Calculated properties

formula, space group, case, functional, remark, result, measured
Mn3Ru3Ge2, "Amm2, #38", -, DFT-PBE, -, crystallographic density D_x 9.501 g/cm³; average distance from each atom to its closest neighbor 2.567 Å; lattice constant a 4.318 Å; b 5.484 Å; unit-cell parameter c 9.053 Å; mean distance between the ruthenium site and the 12 closest atoms 2.673 Å, -
MgC12, -, "two-dimensional structure, on the lattice of CdC12", DFT-PBEsol, doubtful, electron work function 3.99 eV, -
La3TiAl2O9, "Cmmm, #65", -, LAK, -, net magnetization 0.07 μ_B/atom, -
SrCaC2O6, "Pmc2_1, #26", -, DFT (LDA), -, calculated energy gap 4.66 eV, -
hcp Ag, -, +1.5% biaxial strain in the (0001) plane, PET-OMat-S (machine-learned potential), -, frequency of the lowest Γ-point optical mode (negative values denote imaginary frequencies) 72.78 cm-1, -
trigonal Se, P3221, -1% uniaxial strain along [0001], optB88-vdW, -, electron effective mass 0.14 mₑ, -
WMoSSe3, "Cm, #8", -, DFT-PBE, doubtful, electron effective mass 0.56 mₑ, -
TaNbN2, "P4/mmm, #123", -, PET-OMat-S (machine-learned potential), -, stiffness matrix element C44 17.20 GPa; Poisson's ratio (Hill) 0.395, -
WMoN2, "P-3m1, #164", on the lattice of TaMoN2, LAK, -, density of states N(E) averaged over approximately E_F ± 0.2 eV 0.435 states/eV per atom; mean Fermi velocity ⟨v_F⟩ 7.363 10⁵ m/s, -
HfTiVN3, "P3m1, #156", on the lattice of HfTiNbN3, WC, -, density of states N(E) averaged over approximately E_F ± 0.2 eV 0.529 states/eV per atom, -
rutile TiO2, P42/mnm, -, PET-MAD-S 1.6 (machine-learned potential), -, average volume per atom 10.4 Å^3/atom, volume = 10.38 Å³/atom (diffraction)
BiSbSe2Te, -, "sheet, +2% biaxial strain in its plane", DFT-r2SCAN, -, VBM depth below vacuum 5.97 eV, -
Mg4SSeTe2, "P3m1, #156", -, DFT-PBE, without LO-TO splitting, highest Γ-point phonon frequency 349 cm-1, -
MnCl2, "C2/m, #12", -, r2SCAN+rVV10, -, net magnetization 0.00 μ_B/atom, -
GeSi2, "Cm, #8", +0.75% biaxial strain in the (001) plane, DFT-PBEsol, -, lattice constant a 20.29 Å; b 3.932 Å; unit-cell parameter c 6.733 Å; crystallographic density D_x 3.365 g/cm³; average distance from each atom to its closest neighbor 2.379 Å; min. Ge–1NN distance 2.398 Å, -
LiBeAs, P63/mmc, -, DFT-PBE, -, m_h* (harmonic average over directions) 0.373 mₑ; Voigt–Reuss–Hill shear modulus 35.32 GPa; Hill-averaged Young's modulus 85.50 GPa; stiffness matrix element C11 183.3 GPa; stiffness matrix element C12 49.38 GPa, -